Simulation summary

- NbSTe (R3m, No. 160): GGA-PBEsol ΔEf -0.8 eV per atom
- ZrS2 (I41/amd, No. 141): GGA-PBEsol (remark: doubtful: the gap is so narrow that the bands may be crossed or inverted) theoretical smallest direct gap 0.442 eV
- Pb2SSe (C2/m, No. 12), +2% biaxial strain parallel to (001): r²SCAN longest S–X distance (X = first-shell neighbor) 3.049 angstrom, strain component in the direction normal to (001) -1.443 %
- CdI2-type HfSe2, external pressure of 2 GPa: HSE (remark: doubtful: the step to a band edge, which was taken from another method's bands, may not hold here) theoretical smallest direct gap 1.970 eV; vs experiment: HfSe2 (1T, P-3m1) at ambient pressure: smallest direct gap 2.02 eV (reflectivity)
- FeNi2Ge (P4/mmm, No. 123), +1% biaxial strain parallel to (001): GGA-PBE (remark: not the ground state) net spin moment 0.6 μB per atom
- delafossite CuRhO2 (R-3m, No. 166), uniaxial [1-100] strain of -0.8%: GGA-PBEsol (remark: doubtful) electron band mass 0.52 m_e
- CuGaW2O8 (P2, No. 3), -3% biaxial strain parallel to (001): GGA-PBEsol theoretical smallest direct gap 0.612 eV
- Ga4PAsSb2 (R3m, No. 160): SevenNet-l3i5 (machine-learned potential) VRH shear modulus G 24.80 GPa, isotropic Young's modulus in the Voigt–Reuss–Hill (VRH) scheme 63.83 GPa, C11 87.31 GPa, C12 34.79 GPa, C13 28.92 GPa, C33 89.23 GPa
- Cs2TaNbO6 (Fm-3m, No. 225), external pressure of 2.5 GPa: HSE06@PBE theoretical smallest direct gap 3.265 eV
- V2HfTa2C5 (Immm, No. 71), (010) plane strained biaxially by +1.6%, remaining dimensions unchanged: GGA-PBEsol (remark: doubtful: the k-mesh, or the interpolation on it, may be too coarse) electronic density of states near the Fermi level (within about 0.2 eV) 0.384 states/eV per atom
- In3GaTe4 (I422), +1.5% biaxial strain in the (110) plane: GGA-PBEsol E(ε) − E(0) 2.607 meV per atom, direction-averaged in-plane stress σip (positive for tension) 0.918 GPa
- WMo2N3 (P-3m1, No. 164), -1.6% biaxial strain parallel to (0001): GGA-PBEsol cell parameter a 2.787 angstrom, unit-cell edge length c 17.21 angstrom, density 11.98 g cm⁻³, average nearest-neighbor distance 2.151 angstrom, shortest Mo–X distance (X in the first shell) 2.144 angstrom, longest Mo–X distance (X = first-shell neighbor) 2.167 angstrom